SnGe (I-4m2) by r²SCAN => mean atomic volume 23.0 Å³ per atom
CaMn2As2 (P-3m1) by SevenNet-0 (machine-learned potential) => mean atomic volume 19.3 Å³ per atom
GeSiO4 (C2221) by MACE-MPA-0 (machine-learned potential) => mean atomic volume 15.7 Å³ per atom
CuAl (P-6m2) by EAM (force field) => mean atomic volume 12.8 Å³ per atom [expt.: CuAl (C2/m): volume 14.03 Å³/atom (diffraction)]